Calculated properties

Task: estimate the r²SCAN result for LiSiB₆ (space group Cmce, No. 64) (gap: HSE06, wavelength: 589, thickness: 500).
Answer: computed Kane energy of the transition across the least direct gap 1.20 eV

Task: estimate the r²SCAN result for TlBa₂F₇ (space group P2₁/c, No. 14).
Answer: volume 16.5 Å³/atom

Task: estimate the r2SCAN+rVV10 result for WAs₂Se₂ (space group P3m1, No. 156).
Answer: volume 22.8 Å³/atom

Task: estimate the a learned potential, on slabs that it relaxed and DFT didn't result for SrCo2Ni3 (space group P6/mmm).
Answer: mean surface energy of the equilibrium shape, from slabs that a learned potential relaxed and DFT didn't 1.62 J/m², share of the equilibrium shape on its main form of face, from slabs that a learned potential relaxed and DFT didn't 27 %, flatness of the equilibrium shape, from slabs that a learned potential relaxed and DFT didn't 1, elongation of the equilibrium shape, from slabs that a learned potential relaxed and DFT didn't 1.14 and sphericity of the equilibrium shape, from slabs that a learned potential relaxed and DFT didn't 0.98

Task: estimate the r²SCAN result for a (112)-oriented surface of Cu₆InGe (space group P4/mmm, No. 123).
Answer: surface energy 1.00 J/m2

Task: estimate the PBE0 result for La₂HfSi₂O₈F₂ (space group P1̄, No. 2).
Answer: computed least direct gap 7.68 eV, density 4.84 g/cm³ and energy above competing phases 53 meV/atom

Q: What does r²SCAN give for a (0001)-oriented surface of Mg₂Pt₁₃Ag₅ (space group R3̄m, No. 166)?
A: The adsorption energy of H2O by r2SCAN is -0.33 eV, the adsorption energy of NH3 by r2SCAN is -0.87 eV and the adsorption energy of H2O less that of NH3 by r2SCAN is 0.54 eV.

Task: estimate the r²SCAN result for a neutral V_Mg center in Mg₃Ni₅Pt (space group R3̄m, No. 166) (Mg-rich).
Answer: defect formation energy 2.21 eV

Q: What does r2SCAN+U give for Ni₂O₃ (space group C2/m, No. 12)?
A: The energy of formation is -0.90 eV/atom.
When Ni2O3 (phase not stated) is measured, the formation enthalpy is -1.015 eV/atom.

Q: What does r²SCAN give for CaTh(PO4)2 (space group Pmmn)?
A: The volume is 13.1 Å³/atom.

Q: What does r²SCAN give for InAl3N4 (space group P-43m)?
A: The net moment is 0.00 μB/atom.

Q: What does HSE06 with spin-orbit coupling where it matters, over all directions give for ordered Mg₀.₂Cd₀.₈O (space group I4̄, No. 82)?
A: The mean electron mass is 0.23 m_e.

Q: What does r2SCAN+U give for Ni₈CrNb₁₅O₄₈ (space group P1, No. 1)?
A: The volume is 11.2 Å³/atom.

Q: What does r²SCAN give for MgCoPt₂ (space group I4/mmm, No. 139)?
A: The net moment is 0.59 μB/atom.

Task: estimate the r2SCAN+rVV10 result for Ca₃CdZnAs₂S₂ (space group R3m, No. 160).
Answer: density 4.17 g/cm³, energy above competing phases 39 meV/atom and cohesive energy 3.93 eV/atom

Task: estimate the r2SCAN+rVV10 result for Ba₂NiScSbO₃ (space group P4/nmm, No. 129).
Answer: net moment 0.00 μB/atom

Q: What does r²SCAN give for HfTi₅CN₅ (space group P3m1, No. 156) (nonmagnetic calculation)?
A: The energy of formation is -1.78 eV/atom.

Task: estimate the r²SCAN result for cubic Mg₂Ge.
Answer: energy of formation -0.35 eV/atom
In the lab, Mg2Ge (Fm-3m) shows a formation enthalpy of -120 kJ/mol (most negative of the published measurements).

Q: What does r²SCAN give for monoclinic MoO₂ (space group P2₁/c, No. 14)?
A: The energy of formation is -2.07 eV/atom.
In the lab, MoO2 (P21/c) shows a formation enthalpy of -586 kJ/mol (monoclinic, 298 K).

Q: What does r2SCAN+rVV10 give for Ba₇Cu₂Bi (space group Cmc2₁, No. 36)?
A: The net moment is 0.00 μB/atom.

Task: estimate the HSE result for Li₂MgPtTi₂O₈ (space group P4₃2₁2, No. 96).
Answer: computed least direct gap 4.03 eV

Q: What does r²SCAN give for NbGaAl₂ (space group I4/mmm, No. 139)?
A: The density is 5.70 g/cm³, the energy above competing phases is -12 meV/atom, the cohesive energy is 4.58 eV/atom and the states at Fermi level is 0.09 per eV per atom.

Task: estimate the r²SCAN result for TiTaPd₆ (space group P6₃/mmc, No. 194).
Answer: net moment 0.00 μB/atom

Task: estimate the r²SCAN result for Al2(AsO4)(PO4) (space group P3221).
Answer: bulk modulus 35 GPa